DFT results

| Crystal | Space group | Method | Cell volume per atom [A^3/atom] | expt. |
|---|---|---|---|---|
| CdNaAs | P4/nmm, tetragonal | r2SCAN+rVV10 | 23.2 | CdNaAs (Pnma): volume 22.71 Å³/atom (diffraction) |
| TbCdBiTe | P3m1 | DFT (r2SCAN) | 34.0 | - |
| Mg2B2O | R-3m, rhombohedral | DFT (r2SCAN) | 9.6 | - |
| MgRa2F6 | P-3m1, trigonal | DFT (r2SCAN) | 15.3 | - |
| Li10Ni2Mn3O15 | C2/m | r2SCAN+U | 8.1 | - |
| La5Y | P63/mmc | DFT (r2SCAN) | 36.5 | - |
| Pd3Cd4Ga | I4/mcm | DFT (r2SCAN) | 17.8 | - |
| Cu3RbP | P4/nmm, tetragonal | r2SCAN+rVV10 | 22.5 | - |
| NiRuP4 | P21 | DFT (r2SCAN) | 14.4 | - |
| B1 zinc oxide | - | hybrid DFT (HSE06) | 9.8 | ZnO (P63mc): volume 11.90 Å³/atom (293 K, diffraction) |
| CaTl4Br6 | C2/m, monoclinic | r2SCAN+rVV10 | 36.6 | - |
| Hg3TeS2 | Imm2 | r2SCAN+rVV10 | 28.4 | - |
| Cu4BaTe3 | Cmcm, orthorhombic | DFT (r2SCAN) | 24.0 | - |
| PbIn2TlBa | I-4m2, tetragonal | DFT (r2SCAN) | 32.6 | - |
| Tl2Li6P | Cmmm, orthorhombic | DFT (r2SCAN) | 18.3 | - |
| Be2LiRbF6 | P1, triclinic | r2SCAN+rVV10 | 12.8 | - |
| zirconium trichloride | P6_3/mcm, hexagonal | rVV10 | 26.3 | ZrCl3 (C2/m): volume 40.84 Å³/atom (diffraction) |
| SnRuK2H6 | Fm-3m, cubic | hybrid DFT (HSE06) | 12.8 | - |
| CaYPd4Au2 | Pmm2 | DFT (r2SCAN) | 18.2 | - |
| lutetium oxyiodide | P4/nmm, tetragonal | r2SCAN+D4 | 22.9 | volume 22.80 Å³/atom (293 K, diffraction) |
| Zn2InBO3Br2 | R3, rhombohedral | DFT (r2SCAN) | 23.3 | - |
| tungsten diarsenide | C2/m, monoclinic | r2SCAN+rVV10 | 16.9 | - |
| TcSb | P6_3/mmc, hexagonal | DFT (r2SCAN) | 20.0 | - |
| TiH2 | P63mc | DFT (r2SCAN) | 7.3 | TiH2 (Fm-3m): volume 7.42 Å³/atom (diffraction) |